Compound	Space group	System	Theory	V/N [Å^3/atom]	observed
RuRh2Pt	I4/mmm	-	r²SCAN	14	-
2H-zinc(II) sulfide	-	2 GPa	r²SCAN	19	ZnS (P63mc) at ambient pressure: volume = 19.81 Å³/atom (diffraction)
In3BP3Sb	Amm2	-	HSE	24	-
Sc4Au3Al	R-3m	3 GPa	vdW-DF3-opt2	19	-